DFT results

According to DFT-r2SCAN, HfSnO4 (P2/c) (temperature: 300, grain: 20) has a lattice thermal conductivity along c at 300 K by the Boltzmann equation in r2SCAN of 18.86 W/(m K).

According to r²SCAN, quasi-harmonic to first order, Pd2CaAs2 (I4/mmm, #139) has a mean linear thermal expansion at 300 K by r2SCAN of 17.2 10⁻⁶/K, a mean linear thermal expansion from 300 to 1000 K by r2SCAN of 17.8 10⁻⁶/K, a mean Grüneisen parameter at 300 K by r2SCAN of 2.30 and a thermal pressure coefficient at 300 K by r2SCAN of 4.89 MPa/K.

According to r²SCAN+U, Ni5O8 (Imm2, #44) has a shear modulus of 54 GPa and a Young's modulus of 145 GPa.

According to DFT-r2SCAN, La3Ti2Ge2Si2N11 (P42bc) has a shear modulus of 65 GPa and a Young's modulus of 164 GPa.

According to DFT-r2SCAN, the ScYO2S (0001) surface (P3m1, #156) has a surface energy of 1.1 J/m².

According to DFT-HSE06, Al3GaN4 (P-4m2, #115) has a theoretical band gap of 4.5 eV. Experiment gives Al0.75Ga0.25N (alloy, wurtzite, P63mc) a band gap of 5.25 eV (film, 300 K, deep-UV photoluminescence).

At the DFT-r2SCAN level, the Pd3Ca6SrO12 (11-1) surface (P2/c, #13) shows a surface energy of 0.9 J/m².

At the r²SCAN+U level, ZnCu8Pb3O8 (C2, #5) shows a density of 7.51 g/cm³ and an energy above competing phases of 44 meV/atom.

At the r²SCAN+rVV10 level, Rb2PtAs2 (Cmcm) shows a static dielectric constant of 11.

According to DFT-r2SCAN, a (110) slab of Pt3O4 (platinum(II,IV) oxide) (Pm-3n, #223) has a work function of 6.1 eV.

At the DFT-HSE06 level, Cs2Hf3O8 (C2/m, #12) shows a theoretical band gap of 3.1 eV.

At the DFT-HSE06 level, SnAgYSe3 (P3m1, #156) shows a theoretical least direct gap of 1.93 eV.

At the DFT-r2SCAN level, WSc2B6 (Pbam, #55) shows a formation energy of -0.7 eV per atom.

At the DFT-HSE06 level, MoPo2 (P63/mmc) shows a theoretical band gap of 1.0 eV.

At the DFT-PBEsol level, the V2CH2 (0001) surface (P-3m1, #164) shows a surface energy of 1.2 J/m².

At the r²SCAN+rVV10 level, Zn2YNaTe4 (P-3m1, #164) shows a density of 5.22 g/cm³, an energy above competing phases of 60 meV/atom and a cohesive energy of 3.35 eV/atom.